DFT results

* Cd2TiSiO6 (P4/mmm): PBE density 6.224 g/cm3, mean nearest-neighbor separation 1.985 Å, cell length a 5.255 Å, cell parameter along the c axis 3.833 Å, mean bond length between the Cd site and its 12 nearest neighbours 2.656 Å
* ordered AlSb₀.₂₅As₀.₇₅ (P4̄3m, cubic), under uniaxial strain of -1.5% in the [001] direction: PBE density 3.774 g/cm3, mean nearest-neighbor separation 2.518 Å, distance from arsenic to the closest atom in its first coordination shell 2.503 Å, longest As bond length in the first coordination shell 2.504 Å, mean ε_trans 0.487 %
* intermetallic CdZnPb (P6̄m2, hexagonal), under 8 GPa: PBE density 10.08 g/cm3, mean nearest-neighbor separation 2.814 Å, mean distance between the Pb site and its first-shell neighbors 3.056 Å
* yttrium zinc gallium carbide Y₆ZnGaC₂ (Fm3̄m, cubic): PBEsol density 5.154 g/cm3, mean nearest-neighbor separation 2.606 Å, cell length a 9.628 Å, mean bond length between the Zn site and its 12 nearest neighbours 3.404 Å
* Sb₃B₅N₈ (P3m1, trigonal): r²SCAN+D3(BJ) density 4.714 g/cm3, mean nearest-neighbor separation 1.773 Å, cell length a 2.744 Å, cell parameter along the c axis 28.70 Å, mean distance between the Sb site and its first-shell neighbors 2.142 Å
* ScCuSbCl (R3m, rhombohedral): PBE+D3(BJ) density 5.094 g/cm3, mean nearest-neighbor separation 2.624 Å, cell length a 3.421 Å, cell parameter along the c axis 25.63 Å, mean bond length between the Sb site and its 4 nearest neighbours 2.881 Å
* gallium aluminum antimonide Ga₅AlSb₆ (P3m1, trigonal): PBE density 5.082 g/cm3, mean nearest-neighbor separation 2.692 Å, cell length a 4.403 Å, cell parameter along the c axis 21.53 Å, mean bond length between the Sb site and its 4 nearest neighbours 2.694 Å
* chromium vanadium oxide CrVO₃ (R3c, rhombohedral): r²SCAN (remark: doubtful: two programs disagree under PBEsol) density 5.025 g/cm3, mean nearest-neighbor separation 1.971 Å, cell length a 5.031 Å, cell parameter along the c axis 13.65 Å, mean bond length between the Cr site and its 6 nearest neighbours 2.010 Å
* cubic double perovskite WMgSr₂O₆: PBEsol density 6.461 g/cm3, mean nearest-neighbor separation 2.102 Å, cell length a 7.899 Å, minimum nearest-neighbour distance for W 1.915 Å
* Cd2PCl (R-3m): PBE density 5.226 g/cm3, mean nearest-neighbor separation 2.770 Å, cell length a 4.047 Å, cell parameter along the c axis 19.57 Å, mean bond length between the P site and its 6 nearest neighbours 2.677 Å
* SbVTe₄ (P6̄m2, hexagonal): PBE+D3(BJ) density 7.075 g/cm3, mean nearest-neighbor separation 2.869 Å, cell length a 3.624 Å, cell parameter along the c axis 14.10 Å, mean bond length between the Te site and its 3 nearest neighbours 2.869 Å
* ordered Sn₀.₅Ge₀.₅S (Pmn2₁, orthorhombic): rev-vdW-DF2 density 4.662 g/cm3, mean nearest-neighbor separation 2.554 Å, cell length a 3.853 Å, unit-cell parameter b 10.92 Å, cell parameter along the c axis 4.324 Å, mean bond length between the S site and its 3 nearest neighbours 2.574 Å
* Ga₃PAs₂ (P3m1, trigonal): PBE density 4.749 g/cm3, mean nearest-neighbor separation 2.433 Å, cell length a 4.008 Å, cell parameter along the c axis 9.803 Å, mean bond length between the Ga site and its 4 nearest neighbours 2.453 Å
* open-framework Si (Si24) (Cmcm, orthorhombic): PBEsol density 2.160 g/cm3, mean nearest-neighbor separation 2.340 Å, cell length a 3.827 Å, unit-cell parameter b 10.70 Å, cell parameter along the c axis 12.66 Å, minimum nearest-neighbour distance for Si 2.336 Å; vs experiment: density 2.163 g/cm³ (Si24), a = 3.815, b = 10.684, c = 12.628 Å (single crystal, 100 K, single-crystal X-ray diffraction, on the paper's own axes)
* gadolinium copper antimonide GdCuSb (P6₃/mmc, hexagonal): PBE density 8.342 g/cm3, mean nearest-neighbor separation 2.775 Å, cell length a 4.389 Å, cell parameter along the c axis 8.174 Å, mean bond length between the Sb site and its 3 nearest neighbours 2.534 Å
* Ga₂Cd₃O₅Cl₂ (I4/mmm, tetragonal): PBE+D3(BJ) density 6.213 g/cm3, mean nearest-neighbor separation 2.227 Å, cell length a 3.803 Å, cell parameter along the c axis 23.19 Å, mean distance between the Cd site and its first-shell neighbors 2.666 Å
* Cr3GeN (R-3m): PBE density 7.085 g/cm3, mean nearest-neighbor separation 2.080 Å, cell length a 5.461 Å, cell parameter along the c axis 6.606 Å, mean bond length between the Ge site and its 12 nearest neighbours 2.719 Å
* chromium aluminum niobium sulfide Cr₂AlNbS₆ (R3, rhombohedral): PBEsol density 4.061 g/cm3, mean nearest-neighbor separation 2.366 Å, cell length a 6.009 Å, cell parameter along the c axis 16.33 Å, mean bond length between the S site and its 4 nearest neighbours 2.406 Å
* intermetallic CuPt₇ (Fm3̄m, cubic): PBEsol density 20.34 g/cm3, mean nearest-neighbor separation 2.742 Å, cell length a 7.757 Å, mean bond length between the Cu site and its 12 nearest neighbours 2.742 Å; vs experiment: density 19.958 g/cm³ (kitagohaite, Ca7Ge type, calculated from X-ray cell), a = 7.789 Å (kitagohaite, Ca7Ge type, powder XRD)
* praseodymium cadmium titanium oxide Pr₂CdTiO₆ (Fm3̄m, cubic): PBEsol density 6.918 g/cm3, mean nearest-neighbor separation 2.106 Å, cell length a 8.024 Å, mean bond length between the Cd site and its 6 nearest neighbours 2.117 Å
* lithium silver selenide LiAgSe (F4̄3m, cubic): PBEsol density 5.546 g/cm3, mean nearest-neighbor separation 2.661 Å, cell length a 6.145 Å, mean bond length between the Se site and its 8 nearest neighbours 2.661 Å
* ThRu2Sn2 (I4/mmm): r²SCAN density 10.33 g/cm3, mean nearest-neighbor separation 2.757 Å, cell length a 4.532 Å, cell parameter along the c axis 10.51 Å, mean bond length between the Sn site and its 5 nearest neighbours 2.622 Å
* LaRbSi₂O₆ (P4/mmm, tetragonal): PBEsol density 6.183 g/cm3, mean nearest-neighbor separation 1.980 Å, cell length a 3.701 Å, cell parameter along the c axis 7.381 Å, mean bond length between the Si site and its 6 nearest neighbours 1.856 Å
* LaB12Ge (P4/mmm): PBEsol density 4.023 g/cm3, mean nearest-neighbor separation 1.849 Å, cell length a 4.127 Å, cell parameter along the c axis 8.268 Å, mean bond length between the Ge site and its 24 nearest neighbours 3.032 Å